First-principles data

PBE+D3(BJ) gives a two-dimensional crystal of HfTaS2Te2 (P2/m, monoclinic) (1-layer) a density of states within about 0.2 eV of the Fermi level of 0.534 states/eV per atom.
SevenNet-l3i5 (machine-learned potential) predicts that cubic perovskite SrNbO$_{3}$ has a volume of 13.7 Å³/atom. In experiments on SrNbO3 (Pnma), the volume is 13.07 Å³/atom (diffraction).
PBE gives CaPbMg4S6O24 (P-3) (remark: doubtful) a hole mass (harmonic mean over directions) of 7.374 m_e.
LDA predicts that a 2D sheet of B$_{4}$N$_{3}$P (R-3m, no. 166) (number of layers: 3) has a cleavage energy of 0.18 J/m2.
PBE predicts that neutral antisite selenium on the cadmium sublattice (next to 1 Se and 3 Te) in Cd$_{2}$SeTe (P3m1, no. 156) (36-atom supercell) has a mean outward shift of the defect site's first shell of neighbours of 0.087 Å and a largest shift of a host atom of 0.159 Å.
PBEsol predicts that NbVCO (R3m, no. 160) has a density of states within about 0.4 eV of the Fermi level of 0.453 states/eV per atom.
PBEsol predicts that a (100)-oriented film of RhCo (film thickness ca. 8 Å, {0001} surface in the underlying hexagonal setting) has a lattice constant a of 2.622 Å, a lattice constant b of 4.462 Å, a mean distance to the nearest neighbour of 2.469 Å and a height between the outermost atoms of 6.302 Å.
MACE-MPA-0 (machine-learned potential) gives CdAl$_{2}$S$_{2}$O$_{2}$ (Imma, no. 74) a highest zone-centre vibration of the computed cell of 544.7 cm⁻¹.
MS2 predicts that SiSn (P6$_{3}$mc, no. 186) (remark: doubtful: it includes the strain energy of another functional's geometry) has a formation energy of 0.21 eV/atom.
r2SCAN gives a (111)-oriented film of Cr (about 11 Å thick, with iron in place of the outermost chromium) (remark: doubtful) a density of states within about 0.2 eV of the Fermi level of 0.823 states/eV per atom, a spin polarisation near the Fermi level of -12.77 % and a largest spin moment on one atom of 2.603 μB.
LDA predicts that Ge$_{4}$S$_{2}$TeSe (Cm, no. 8) has an electron effective mass of 0.22 m_e.
LDA gives cubic K$_{2}$PtBr$_{6}$ (Fm-3m, no. 225) a formation energy of -1.30 eV/atom. Measurements on it find a formation enthalpy of -1040 kJ/mol (single crystal, 298 K).
LDA gives neutral antisite nitrogen on the carbon sublattice in In$_{4}$CN$_{3}$ (Pm-3m, no. 221) (32-atom supercell) a density of states within about 0.4 eV of the Fermi level of 0.290 states/eV per atom.
PBEsol predicts that MoWSi$_{4}$ (Cmmm, no. 65) has a volume of 13.3 Å³/atom.
PET-OMat-S (machine-learned potential) predicts that In$_{2}$GaN$_{3}$ (Cm, no. 8) has a shear modulus (Hill average) of 67.33 GPa, a Young's modulus (Hill average) of 172.7 GPa, a Poisson's ratio (Hill average) of 0.282, a Vickers hardness (empirical estimate) of 10.17 GPa, a longitudinal speed of sound in a polycrystal of 5.843 km/s and a transverse speed of sound in a polycrystal of 3.219 km/s.
r2SCAN predicts that mercury on the indium site in InAl$_{2}$N$_{3}$ (Cmc2$_{1}$, no. 36) (sublattice concentration 1/6) has a net spin moment of the cell of 1 μB and a largest spin moment on one atom of 0.403 μB.